Computed values

Calculations on tetragonal GaRhBa (P4/nmm) with DFT (PBEsol) (remark: doubtful) yield a c-axis lattice parameter of 7.932 Å and an average Ba-site bond length (9 nearest neighbors) of 3.337 Å.
With HSE06 hybrid DFT, we obtain for rhombohedral Bi₂Ag₃Rb₂Fr (R-3m) a theoretical lowest direct band-gap energy E_dir of 1.707 eV.
Calculations on trigonal Sn₂Pb₃MgSe₆ (P3m1) (+3.6% shear strain between [11-20] and [1-100]) with r2SCAN meta-GGA (remark: doubtful: the cell's symmetry or starting geometry may have kept it from a lower structure) yield a largest Mg–ligand distance in the first coordination shell of 2.938 Å.
With DFT-LDA, we obtain for tetragonal TiZr (P4/mmm) a cell volume per atom of 18.8 Å3/atom.
With r2SCAN meta-GGA, we obtain for orthorhombic AgHf (Pmma) (remark: doubtful) a b of 2.995 Å.
Calculations on orthorhombic GaIr₂YCa (Imm2) (+1.5% shear strain between [001] and [100]) with r2SCAN meta-GGA yield an average nearest-neighbor distance of 2.713 Å, a shortest Ir nearest-neighbour distance of 2.549 Å and a largest Ir–ligand distance in the first coordination shell of 3.109 Å.
Calculations on orthorhombic Pt₂Mo (Immm) (-1.6% biaxial strain in the (100) plane) with MEAM (force field) yield a softest optical mode frequency at q = 0 (negative if unstable) of 90.88 1/cm.
Calculations on rhombohedral InNbO₂ (R-3m) with vdW-DF-C09 yield a cell volume per atom of 14.2 Å3/atom.
With DFT (PBEsol), we obtain for orthorhombic Ta₃CN₂ (Ima2) a formation enthalpy of -1.01 eV/atom.
With r2SCAN meta-GGA, we obtain for tetragonal Al₅Rh₄Nb (P4/mmm) (on the lattice of NbNi4Al5) an average nearest-neighbor distance of 2.524 Å and an average Rh-site bond length (8 nearest neighbors) of 2.501 Å.
Calculations on monoclinic GaSc₅N₆ (Cm) with PET-OMAD-S (machine-learned potential) yield a bulk modulus of 146 GPa.
Experiment gives CdGeP2 (I-42d) a volume of 22.15 Å³/atom (diffraction). Calculations on chalcopyrite CdGeP2 (I-42d) with r2SCAN meta-GGA yield a cell volume per atom of 22.5 Å3/atom.